Simulation summary

At the r²SCAN0 level, wurtzite-stannite CdCu<sub>2</sub>GeS<sub>4</sub> [Pmn2<sub>1</sub>] (at the r²SCAN equilibrium geometry) shows a calculated energy band gap of 2.57 eV. In the lab, CdCu2GeS4 (Pmn21) shows a band gap of 2.0 eV (wurtz-stannite, 300 K, average or recommended value).
At the r2SCAN level, RuO<sub>2</sub> [P4<sub>2</sub>/mnm] shows a μ<sub>spin</sub>(Ru) of 0.76 μ_B.
According to B3LYP, SrB6 [Pm-3m] has a formation energy of -0.53 eV/atom. As measured, it has a formation enthalpy of -50.4 kcal/mol, or -0.312 eV/atom (298 K).
According to MACE-MPA-0 (a learned potential that was trained on PBE), at its own relaxed structure and not DFT's, rocksalt RbH has a formation energy of -0.15 eV/atom. When it is measured, the formation enthalpy is -52.3 kJ/mol (single crystal, 298 K).
According to r2SCAN, Ta<sub>4</sub>Na<sub>2</sub>O<sub>11</sub> [R-3c] has a mean atomic volume of 12.0 Å3/atom. Experimentally, Ta4Na2O11 (R-3c) has a volume of 11.92 Å³/atom (293 K, diffraction).
According to optB86b-vdW, Co3S4 [Fd-3m] has a calculated energy band gap of 0.00 eV.
At the PBE level, hcp Cd shows a mean atomic volume of 22.8 Å3/atom. When Cd (P63/mmc) is measured, the volume is 21.59 Å³/atom (diffraction).
At the PBEsol level, AlI3 [P21/c] shows a mean atomic volume of 41.9 Å3/atom. Experiment gives it a volume of 41.17 Å³/atom (diffraction).